Calculated properties

We ran rev-vdW-DF2 on Ba2Bi2Se5 [P-3m1] and found that its hole conductivity effective mass (directional harmonic mean) is 0.517 mₑ, its Hill shear modulus is 21.39 GPa, its Young's modulus (Voigt–Reuss–Hill average) is 54.03 GPa, its c11 is 71.69 GPa and its c12 is 20.95 GPa.
When PtFeNi2 [Pmmm] (on the lattice of MnFeNi2) is calculated with GGA-PBEsol, the magnetic moment per atom is 0.0 Bohr magnetons per atom.
We ran GGA-PBE on YAg2P2 [I4/mmm] and found that its average DOS within approximately ±0.2 eV of the Fermi level is 0.409 states/eV per atom, its ħω_p (directional average) is 5.377 eV, its ħω_p,ab is 4.272 eV, its intraband plasma frequency ωp (E ∥ c) is 7.087 eV, its directionally averaged resistivity–mean free path product is 12.82 10⁻¹⁶ Ω m² and its in-plane ρλ product is 18.00 10⁻¹⁶ Ω m².
When GeHfO3 [Amm2] is calculated with GGA-PBE, the mass per unit volume is 7.030 g/cc and the lattice parameter along the a axis is 4.034 angstrom.
We ran PET-MAD-S 1.6 (machine-learned potential) on D022-TiGa₃ and found that its wavenumber of the lowest-lying optical phonon at the Brillouin zone centre (negative if imaginary) is 87.91 cm⁻¹.
We ran GGA-PBEsol on NdAuSn [P6₃mc] and found that its ΔEf is -0.8 eV/atom.
When indium orthovanadate [Cmmm] is calculated with DFT-LDA, the V/N is 11 Å3/atom. When InVO4 (Cmcm) is measured, the volume is 13.53 Å³/atom (diffraction).
When RuCu2 [Fm-3m] is calculated with GGA-PBEsol, the D(EF) is 0.546 states/eV per atom, the spin polarisation of the electronic states near the Fermi level is -42.74 % and the maximum site-projected spin moment is 1.274 μ_B.